DFT results

## InGa3Al2N6 (P-4m2), +3% biaxial strain in the (001) plane, other dimensions held
PBE results
calculated bandgap: 1.13 eV

## trigonal calcium hafnium sulfide (No. 156)
r2SCAN results
mean atomic volume: 22.0 Å³/atom

## cubic PdCoNi2 (No. 216)
LDA results
DOS within ~0.2 eV of EF: 1.643 states/eV per atom
⟨vF⟩: 1.877 10⁵ m/s
spin polarization near the Fermi level: -74.83 %
largest local magnetic moment (spin contribution): 1.908 μB

## NaI (Fm-3m), +0.5% biaxial strain in the (111) plane
PBEsol results
electron band mass: 0.26 m_e

## trigonal Fe2Mn (No. 164)
MEAM (force field) results
remark: not the ground state
mean atomic volume: 12.0 Å³/atom

## rhombohedral Cd2SeTe (No. 160)
PET-OMAD-S (machine-learned potential) results
remark: without LO-TO splitting
highest-frequency Γ mode without LO–TO splitting: 173 cm-1

## CdZn2Te3 (P3m1)
PBE results
mean atomic volume: 31.5 Å³/atom

## WNbS3Te (P3m1)
r2SCAN+rVV10 results
remark: doubtful: it includes the strain energy of another functional's geometry
formation energy per atom: -0.81 eV atom⁻¹

## rhombohedral Ge5SnN8 (No. 166)
SevenNet-l3i5+D3(BJ) (machine-learned potential) results
mean atomic volume: 10.7 Å³/atom

## cubic barium zirconium oxide (No. 221), started as R3m
rigid-ion Morse (force field) results
energy relative to the Pm-3m phase: 0.00 meV per atom

## orthorhombic InAl3Sb2As2 (No. 38)
PBE+D4 results
electron band mass: 0.08 m_e

## trigonal La2YScO6 (No. 156)
PBEsol results
calculated bandgap: 3.46 eV

## orthorhombic In2Au2SbAs2P (No. 25)
PET-OMat-S (machine-learned potential) results
isotropic shear modulus μ (Hill approximation): 5.84 GPa
Young's modulus (Voigt–Reuss–Hill average): 16.85 GPa

## orthorhombic Ti3Hf2C2N3 (No. 44)
r2SCAN results
formation energy per atom: -1.63 eV atom⁻¹

## antifluorite dirubidium oxide
HSE03 results
calculated min. direct gap: 3.288 eV

## monoclinic RuRhAl2 (No. 10)
r2SCAN results
minimum nearest-neighbour distance for Rh: 2.567 Å

## rhombohedral GeGa2Te4 (No. 166), +1.6% biaxial strain in the (0001) plane
LDA results
calculated bandgap: 0.00 eV

## GeSb2Se4, sheet
r2SCAN results
remark: doubtful
electron affinity: 5.53 eV

## rhombohedral Li2TaNbO6 (No. 148), +1.6% biaxial strain in the (0001) plane
optB88-vdW results
calculated min. direct gap: 2.963 eV

## orthorhombic Fe9PtPd2 (No. 65)
PBEsol results
longest center-to-vertex distance in the Pt coordination polyhedron: 2.603 Å

## hexagonal TaMoS4 (No. 187), -2% biaxial strain in the (0001) plane
PBE+D3(BJ) results
strain perpendicular to the (0001) plane: 0.529 %

## orthorhombic hafnium germanate (No. 65)
r2SCAN results
calculated min. direct gap: 2.212 eV

## Al3GaO6 (R3)
PBEsol results
mean atomic volume: 8.8 Å³/atom

## Sn2S3Se (P3m1), -3% biaxial strain in the (11-20) plane
PET-OMat-S+D3(BJ) (machine-learned potential) results
mean atomic volume: 22.4 Å³/atom

## InGa2AlSe6 (R3)
PBEsol results
formation energy per atom: -0.52 eV atom⁻¹

## monoclinic Ga7AlAs6Sb2 (No. 6)
PBE results
remark: doubtful: it includes the strain energy of another functional's geometry
formation energy per atom: -0.27 eV atom⁻¹

## cubic YSn3
optB88-vdW results
mean atomic volume: 26.3 Å³/atom

## hexagonal Mo3ReS8 (No. 187), -3% uniaxial strain along [1-100]
PBE+D3(BJ) results
DOS within ~0.4 eV of EF: 0.240 states/eV per atom
strain energy: 9.362 meV per atom
σ_uniaxial (tensile > 0): -6.042 GPa

## monoclinic zirconium titanate (No. 11), at 15 GPa
PBE results
calculated min. direct gap: 3.002 eV
experimental value: ZrTiO4 (alloy, Pbcn) at ambient pressure: band gap 3.65 eV (diffuse reflectance at room temperature)

## Ta3Co8Al (C2/m), at 1.5 GPa
LDA results
DOS within ~0.4 eV of EF: 0.704 states/eV per atom

## γ′-Ni2Fe2N
MACE-MPA-0 (machine-learned potential) results
mean atomic volume: 10.4 Å³/atom

## trigonal NbTiS4 (No. 164), on the lattice of NbSnS4
LDA results
calculated bandgap: 0.00 eV